Computed values

In the lab, unstrained Li2CN2 (I4/mmm) shows a volume of 11.78 Å³/atom (diffraction). At the optB88-vdW level, Li2CN2 (I4/mmm) ((001) in-plane biaxial strain of +1%) shows a volume of 12 Å³ per atom.

When Ba2MnO3 (Cc) at ambient pressure is measured, the volume is 17.88 Å³/atom (diffraction). At the HSE06 level, Ba2MnO3 (P-3m1) (P = 4 GPa) shows a volume of 16 Å³ per atom.

At the PET-OMat-S (machine-learned potential) level, ScTiPd6 (P4/mmm) ((001) in-plane biaxial strain of +2%) shows a volume of 16 Å³ per atom.

At the PBEsol level, SrAg4Zn (P-6m2) shows a volume of 20 Å³ per atom.